Calculated properties

Q: What does r2SCANh give for tetragonal TlS (I4/mcm)?
A: The atomic volume is 26.7 Å³ per atom.
When it is measured, the volume is 25.76 Å³/atom (diffraction).

Task: estimate the PBE0 result for barium neodymium zinc oxide (BaNd₂ZnO₅) (#140).
Answer: atomic volume 14.7 Å³ per atom
Experimentally, BaNd2ZnO5 (I4/mcm) has a volume of 14.72 Å³/atom (diffraction).

Q: What does optB88-vdW give for GeTe₄Zr (#36)?
A: The atomic volume is 30.5 Å³ per atom.
Experiment gives it a volume of 29.04 Å³/atom (150 K, diffraction).

Task: estimate the BEEF-vdW result for ordered Ba₀.₆Sr₀.₄TiO₃ (#12).
Answer: atomic volume 12.8 Å³ per atom

Task: estimate the r2SCAN+rVV10 result for α-PdSn₂.
Answer: atomic volume 21.5 Å³ per atom
In experiments on PdSn2 (I41/acd), the volume is 21.37 Å³/atom (diffraction).

Task: estimate the B3LYP result for zinc-blende ZnS.
Answer: atomic volume 20.8 Å³ per atom
As measured, it has a volume of 19.78 Å³/atom (diffraction).

Q: What does PBEsol give for CdI2-type cobalt(II) iodide?
A: The atomic volume is 26.2 Å³ per atom.

Q: What does SCAN give for barium zirconium sulfide (Ba₃Zr₂S₇) (#136)?
A: The atomic volume is 26.9 Å³ per atom.
In experiments on it, the volume is 26.32 Å³/atom (153 K, diffraction).

Q: What does HSE06+D3 give for As₂Cd₄I₃ (#205)?
A: The atomic volume is 29.7 Å³ per atom.
In the lab, As2Cd4I3 (Pa-3) shows a volume of 30.46 Å³/atom (diffraction).

Q: What does r2SCANh give for Ce15B8N25 (R-3c)?
A: The atomic volume is 12.7 Å³ per atom.
Measurements on it find a volume of 13.38 Å³/atom (diffraction).

Task: estimate the HSE06+D3 result for Tl-2212 (Tl-2212).
Answer: atomic volume 14.4 Å³ per atom
When it is measured, the volume is 14.52 Å³/atom (diffraction).

Task: estimate the vdW-DF2 result for cerium tetraboride (#127).
Answer: atomic volume 11.0 Å³ per atom
As measured, it has a volume of 10.62 Å³/atom (diffraction).

Task: estimate the r2SCAN+D3 result for strontium (#225).
Answer: atomic volume 56.0 Å³ per atom
In the lab, Sr (Fm-3m) shows a volume of 56.32 Å³/atom (diffraction).

Q: What does AM05 give for rock-salt lead telluride (#225)?
A: The atomic volume is 33.8 Å³ per atom.
In the lab, it shows a volume of 33.61 Å³/atom (298 K, diffraction).

Q: What does HSE06+D3 give for thio-LISICON Li₄GeS₄?
A: The atomic volume is 17.3 Å³ per atom.
As measured, Li4GeS4 (Pnma) has a volume of 18.59 Å³/atom (diffraction).

Q: What does B3LYP give for Cr3C2 (Pnma)?
A: The atomic volume is 9.4 Å³ per atom.
When Cr3C2 (Pnma) is measured, the volume is 8.98 Å³/atom (diffraction).

Q: What does vdW-DF2 give for cubic gallium arsenide?
A: The atomic volume is 26.0 Å³ per atom.
In the lab, it shows a volume of 22.59 Å³/atom (diffraction).

Q: What does HSEsol give for CsLu7Se11 (Cmce)?
A: The atomic volume is 28.0 Å³ per atom.
In experiments on it, the volume is 28.19 Å³/atom (293 K, diffraction).

Task: estimate the r2SCAN+rVV10, at 300 K with vibrations result for cesium thiocyanate (#62).
Answer: atomic volume 26.5 Å³ per atom
When it is measured, the volume is 26.31 Å³/atom (diffraction).

Q: What does r2SCAN0 give for thallium niobium sulfide (Tl₄Nb₂S₁₁) (#2)?
A: The atomic volume is 26.9 Å³ per atom.
Experiment gives it a volume of 25.44 Å³/atom (diffraction).

Task: estimate the PET-MAD (a learned potential that was trained on r2SCAN), at its own relaxed structure and not DFT's result for intermetallic RhPb (#191).
Answer: atomic volume 21.0 Å³ per atom
As measured, it has a volume of 20.61 Å³/atom (diffraction).

Q: What does optB88-vdW give for perovskite sodium manganese trifluoride?
A: The atomic volume is 12.7 Å³ per atom.
When it is measured, the volume is 12.76 Å³/atom (diffraction).

Q: What does vdW-DF3-opt2 give for La2Ti2O7 (P21)?
A: The atomic volume is 12.6 Å³ per atom.
When La2Ti2O7 (P21) is measured, the volume is 12.65 Å³/atom (diffraction).

Q: What does SCAN give for barite-type barium chromate?
A: The atomic volume is 15.3 Å³ per atom.
Measurements on BaCrO4 (Pnma) find a volume of 15.38 Å³/atom (diffraction).

Q: What does PBEsol give for Heusler Rh2CuSn (Fm-3m)?
A: The atomic volume is 14.4 Å³ per atom.
In experiments on it, the volume is 14.51 Å³/atom (diffraction).

Task: estimate the vdW-DF2 result for Ba₂O₁₁Te₂V₂ (#11).
Answer: atomic volume 17.5 Å³ per atom
In experiments on Ba2O11Te2V2 (P21/m), the volume is 16.18 Å³/atom (293 K, diffraction).

Task: estimate the MS2 result for Ba₃Cs₂O₁₄P₄ (#19).
Answer: atomic volume 17.8 Å³ per atom
When Ba3Cs2O14P4 (P212121) is measured, the volume is 17.60 Å³/atom (296 K, diffraction).

Q: What does vdW-DF3-opt2 give for aluminum iodide (#14)?
A: The atomic volume is 39.8 Å³ per atom.
In experiments on it, the volume is 41.17 Å³/atom (diffraction).

Q: What does revPBE give for dwornikite (NiSO₄·H₂O)?
A: The atomic volume is 10.4 Å³ per atom.
In experiments on it, the volume is 9.52 Å³/atom (273 K, diffraction).

Task: estimate the MS2 result for α-germanium selenide (#62).
Answer: atomic volume 22.7 Å³ per atom
As measured, GeSe (Pnma) has a volume of 22.91 Å³/atom (diffraction).

Task: estimate the MS2 result for skutterudite cobalt triarsenide (#204).
Answer: atomic volume 16.9 Å³ per atom
In the lab, it shows a volume of 17.26 Å³/atom (diffraction).

Task: estimate the BEEF-vdW result for B₁₁Ba₄FO₂₀ (#36).
Answer: atomic volume 12.6 Å³ per atom
Measurements on B11Ba4FO20 (Cmc21) find a volume of 12.04 Å³/atom (296 K, diffraction).